DFT results

crystal & symmetry & case & functional & remark & result & experiment \\
\hline
RhO2 & P4_2/mnm & - & PBEsol & - & density of states within about 0.2 eV of the Fermi energy 0.593 states/eV per atom & - \\
GaBN2 & P-62m & - & r²SCAN+rVV10 & - & cell volume per atom 11.2 Å^3/atom & - \\
AlB2As3 & P-6m2 & at 6 GPa & PBE+D3(BJ) & - & ΔV/V -9.360 % & - \\
ordered InSb0.5As0.5 & P-4m2 & on the lattice of Ga2SbAs & r²SCAN0 & - & calculated bandgap 1.67 eV & InSb0.5As0.5 (alloy, zinc blende, F-43m): band gap 0.11 eV (film, 5 K, magneto-infrared transmission) \\
Ni7Pt2Fe3 & Pmmm & - & MACE-MPA-0 (machine-learned potential) & - & Hill-averaged shear modulus GH 101.7 GPa; Hill Young's modulus EH 263.7 GPa & - \\
α-GeSe & Pnma & -1.5% uniaxial strain along [001] & PBE0@PBE & - & calculated bandgap 1.68 eV & unstrained GeSe (Pnma): band gap 1.13 eV (single crystal, room-temperature absorption) \\
BiAlCa3Ba3O2 & P-4m2 & - & PBE & doubtful & density of states within about 0.2 eV of the Fermi energy 0.224 states/eV per atom & - \\
NiCoFeMn & Amm2 & on the lattice of MnFeCoPd & PBEsol & - & density of states within about 0.2 eV of the Fermi energy 1.006 states/eV per atom; DOS spin polarization near EF -64.87 %; largest local magnetic moment (spin contribution) 3.489 μB & - \\
RuAs4 & P2_1/c & - & PBE & - & bulk modulus 110 GPa & - \\
NbHfO4 & P-4m2 & +3.6% uniaxial strain along [001] & PBEsol & - & density of states within about 0.2 eV of the Fermi energy 0.655 states/eV per atom; strain-induced change in total energy 10.89 meV atom⁻¹; σ_uniaxial (tensile > 0) 9.125 GPa & - \\
VAlN2H & P-6m2 & +2% biaxial strain in the (0001) plane & PBEsol & - & unit-cell parameter a 2.967 Å; unit cell dimension c 5.984 Å; mass density 3.894 g/cc; mean NN distance 1.839 Å; minimum first-shell distance around V 2.055 Å; longest V–neighbour distance in the first coordination sphere 2.055 Å & - \\
Cs2SnI6 & Fm-3m & -3% biaxial strain in the (001) plane & PBEsol & without LO-TO splitting & ω_max(Γ) 163 cm^-1 & - \\
Ag3AsSe3 & R3c & -2% biaxial strain in the (0001) plane & r²SCAN+D4 & - & reciprocal of the direction-averaged inverse hole effective mass 0.501 m_0 & - \\
GaIn5Te2Se4 & P3m1 & +3.6% biaxial strain in the (0001) plane & PBE+D3(BJ) & - & strain-induced change in total energy 15.38 meV atom⁻¹; mean in-plane stress (negative in compression) 2.157 GPa & - \\
Al4Ga2PNAs4 & C222 & - & GFN1-xTB (tight binding) & - & softest optical mode frequency at q = 0 (negative if unstable) 58.72 cm^-1 & - \\
P5Br2 & R-3m & - & PBE+D3(BJ) & - & E_form 0.10 eV atom⁻¹ & - \\
WTi4C5 & R-3m & - & LAK & - & density of states within about 0.2 eV of the Fermi energy 0.195 states/eV per atom & - \\
Ti2WHfC4 & C2/m & - & PBE & - & density of states within about 0.2 eV of the Fermi energy 0.303 states/eV per atom & - \\
TaTiSi4 & F222 & +1.5% uniaxial strain along [100] & PBEsol & - & density of states within about 0.2 eV of the Fermi energy 0.252 states/eV per atom; strain-induced change in total energy 3.418 meV atom⁻¹; σ_uniaxial (tensile > 0) 5.177 GPa & - \\
ZrZnNiO4 & C2 & - & PBE+U & - & unit-cell parameter a 8.802 Å; b-axis lattice constant 9.053 Å; unit cell dimension c 8.562 Å; β (conventional cell) 90.10 deg & - \\
FeMnNi & Fmm2 & - & PBEsol & - & density of states within about 0.4 eV of the Fermi energy 1.365 states/eV per atom; largest local magnetic moment (spin contribution) 2.043 μB & - \\
ordered Mg0.2Zn0.8O & I-4m2 & -3% biaxial strain in the (100) plane & LDA & - & reciprocal of the direction-averaged inverse hole effective mass 0.572 m_0 & - \\
CrCsP2Se7 & C2 & +1% uniaxial strain along [100] & PBEsol & - & largest local magnetic moment (spin contribution) 2.873 μB & - \\
Fe2Li2PAs & P4mm & - & PBEsol & - & E_form -0.58 eV atom⁻¹ & - \\
ZrV3O8 & P-4m2 & - & PBEsol & - & net magnetization 0.25 μ_B/atom & - \\
Sn2GeP4 & P2_1/m & - & PBEsol & - & cell volume per atom 26.7 Å^3/atom & - \\
Ba3HfTi2O9 & P4mm & - & PBEsol+U & - & calculated minimum direct energy gap 2.248 eV & - \\
InGaAl2O6 & R3 & - & SevenNet-l3i5 (machine-learned potential) & - & Hill-averaged shear modulus GH 91.90 GPa; Hill Young's modulus EH 238.4 GPa; elastic tensor component C11 355.8 GPa; elastic tensor component C12 161.9 GPa; elastic tensor component C13 106.7 GPa; elastic tensor component C33 315.1 GPa & - \\
MnFeLa2O6 & Fm-3m & - & LDA & - & net magnetization 0.56 μ_B/atom & - \\
Co3Sn2S2 & R-3m & spins alternating (0001) planes & PBE & - & density of states within about 0.4 eV of the Fermi energy 0.592 states/eV per atom; largest local magnetic moment (spin contribution) 0.275 μB; ΔE vs. the FM-initialized calculation 11.12 meV per Co atom & Co3Sn2S2 (rhombohedral shandite, R-3m): ordered moment 0.3 μB (for Co, earlier transport measurements as cited) \\
Ge3CO8 & Cmmm & on the lattice of Si3CO8 & revPBE+D3(BJ) & - & calculated minimum direct energy gap 2.087 eV & - \\
Ta4Fe2Rb2O13 & C2/m & - & PBE+U & - & largest local magnetic moment (spin contribution) 3.740 μB & - \\